Computed values

At the HSE level, TlPdF3 [Pm-3m] shows a theoretical Eg of 3.5 eV.
According to r²SCAN, LiAc2TaO6 [I4/m] has a magnetization M of 0.0 μB/atom.
At the r²SCAN level, europium(II) chloride fluoride [P4/nmm] shows a volume per atom of 19 Å³/atom.
According to GGA-PBE, gadolinium oxide fluoride [Pnma] has a calculated density of 8.01 g/cc, an energy relative to competing phases of 53 meV per atom and a cohesive energy Ec of 6.40 eV/atom. In the lab, GdOF (phase not stated) shows a density of 7.67 g/cm³.
At the r²SCAN level, L12 AgPt3 [Pm-3m] shows a theoretical Eg of 0.0 eV.
According to r²SCAN+U, rubidium hexafluorohafnate(IV) [Fm-3m] has a magnetization M of 0.0 μB/atom.
According to r²SCAN, HT-GePtTi has a theoretical Eg of 0.0 eV.
At the PBE+U, of the electrons alone, at long wavelengths level, CmBO3 [Pnma] shows a refractive index of 1.980 and an optical anisotropy Δn of 0.108.
At the r²SCAN+rVV10 level, Cs2PtBi2 [Cmcm] shows a volume per atom of 44 Å³/atom.
At the GGA-PBE level, the lanthanum iridium phosphide LaIr2P2 [I4/mmm] shows an E_f of -0.9 eV/atom.
At the GGA-PBE level, Ta3NbIrPt3 intermetallic [Pmm2] (treated as non-magnetic) shows an E_f of -0.6 eV/atom.
At the r²SCAN level, PtIrF8 [C2] shows a volume per atom of 13 Å³/atom.
According to r²SCAN, vanadium trifluoride [Pm-3m] has a volume per atom of 14 Å³/atom. Measurements on VF3 (R-3c) find a volume of 12.95 Å³/atom (diffraction).
At the r²SCAN level, alpha-ThSi2-type calcium disilicide shows a calculated density of 2.62 g/cc, an energy relative to competing phases of 29 meV per atom and a N(EF) of 0.25 per eV per atom. In the lab, it shows a density of 2.58 g/cm³ (α-ThSi2 type, high-pressure high-temperature synthesised form, X-ray diffraction).
According to r²SCAN, the silver calcium fluoride AgCaF5 [C2/c] (treated as non-magnetic) has a theoretical Eg of 2.0 eV.
At the r²SCAN+U level, wolframite-type nickel(II) molybdate shows a volume per atom of 11 Å³/atom.
At the r²SCAN level, VI2 [Pnnm] shows a site magnetic moment (max.) of 2.68 μB, a saturation magnetisation μ_0M_s of 0.37 T and a FM stabilisation energy against the most favourable competing order of 5 meV per magnetic atom.
At the GGA-PBE level, the (001) surface of La2Sb [I4/mmm] shows a work function of 2.4 eV.
According to r²SCAN, the calcium copper fluoride CaCuF4 [I4/mcm] has a magnetization M of 0.0 μB/atom.
According to r²SCAN+rVV10, Hf2SeSr2Te5 [Pmc21] has a volume per atom of 31 Å³/atom.
According to PBE0, barium tungsten oxide [I-4] has an E_f of -2.5 eV/atom. In experiments on BaWO4 (I41/a), the formation enthalpy is -407 kcal/mol (298 K).
According to r²SCAN, the lithium iron palladium nitride LiFe5Pd2N2 [I4/mmm] has a theoretical Eg of 0.0 eV.
According to HSE, the mercury tin fluoride HgSnF6 [R-3] has a theoretical Eg of 4.5 eV.
According to PBEsol, harmonic, PbBiTh4N4 [P4/mmm] has a minimum PBEsol ω_opt at Γ (< 0 if imaginary) of 27 1/cm, a PBEsol wavenumber of the highest mode at q = 0 with no LO-TO correction of 550 1/cm, a minimum phonon wavenumber over wave vectors that double the unit cell (DFT-PBEsol, negative when imaginary) of -26 1/cm, a GGA-PBEsol frequency of the leading phonon instability (negative, 0 if absent) of -26 1/cm and a PBEsol highest phonon frequency ω_max of 658 1/cm.
At the r²SCAN level, TaRe3 intermetallic [Fm-3m] shows a magnetization M of 0.0 μB/atom.
According to GGA-PBEsol, C2CaLiN [Cm] has a theoretical smallest valence-to-conduction band separation at the same k-point of 2.65 eV.
At the r²SCAN level, potassium metaarsenite [Pbcm] shows a calculated density of 3.37 g/cc, an energy relative to competing phases of -50 meV per atom and a cohesive energy Ec of 4.02 eV/atom.
According to r²SCAN+U, TiF3 [C2/c] has a spin polarisation of the current along its most favourable direction of 0.0 %, a max. AM spin splitting of 0.00 eV, an average altermagnetic spin splitting of 0.000 eV and a stabilization energy of the best altermagnetic state over the best non-altermagnetic state of -11.2 meV per magnetic atom.
According to r²SCAN, the barium manganese iron germanide Ba2Mn3FeGe4 [P42/nnm] has a volume per atom of 22 Å³/atom.
At the PBEsol+DMFT at 600 K level, cesium trichlorochromate(II) [C2/c] shows an average long-lived magnetic moment of the Cr atoms from DMFT of 3.9 μB.
According to r²SCANh, AlCd2N4P [I-42m] has a theoretical Eg of 1.9 eV.
According to r²SCAN, the calcium lanthanum selenide CaLa2Se4 [I-42d] (treated as non-magnetic) has a volume per atom of 27 Å³/atom.